Compound; Space group; Case; Theory; Remark; Result; lab value
hexagonal Ag; No. 191; -; DFT-LDA; -; "density of states within about 0.2 eV of the Fermi level 0.263 states/eV per atom; mean Fermi velocity 12.97 10⁵ m/s"; -
orthorhombic ZrPb2GeO6; No. 38; -; GGA-PBEsol; -; mean electron effective mass 0.59 electron masses; -
rock-salt ZrC; No. 225; -; GGA-PBE; -; volume 13.0 Å³ per atom; volume = 12.98 Å³/atom (298 K, diffraction)
rhombohedral WSTe; No. 160; -; vdW-DF-cx; -; computed smallest direct gap 1.655 eV; -
monoclinic Zn2CdMg3Te6; No. 6; -; SevenNet-l3i5 (machine-learned potential); -; formation energy -0.67 eV per atom; -
cubic WO3; -; +1.6% strain applied along the [001] axis; SevenNet-l3i5 (machine-learned potential); without LO-TO splitting; highest zone-center phonon frequency 587 cm⁻¹; -
hexagonal Ag3Zn3AsP2; No. 174; -; GGA-PBE; doubtful: it includes the strain energy of another functional's geometry; formation energy 0.17 eV per atom; -
cubic Mn4AlLiSe8; No. 216; -; r2SCAN meta-GGA; not the ground state; volume 21.6 Å³ per atom; -
ZnGeN2; P-6m2; -; DFT-LDA; doubtful: it relaxed to a cell whose proportions differ from the given one's by over 8%; volume 11.8 Å³ per atom; ZnGeN2 (Pna21): volume = 11.40 Å³/atom (diffraction)
rhombohedral ordered Ge2.5Si0.5N4; No. 166; +3% equibiaxial strain in (0001); PET-OMat-S+D3(BJ) (machine-learned potential); -; "energy relative to the unstrained cell 29.63 meV/atom; mean in-plane stress, positive in tension 15.25 GPa"; -
skutterudite IrSb3; -; -; PET-OMat-S (machine-learned potential); -; "shear modulus (Hill average) 54.46 GPa; Young's modulus (Hill average) 137.9 GPa; elastic constant C11 190.4 GPa; elastic constant C12 52.19 GPa; elastic constant C44 46.41 GPa; Poisson's ratio (Hill average) 0.266"; -
rhombohedral TaNaN2; No. 166; -; LDA (VWN); -; computed band gap 1.21 eV; -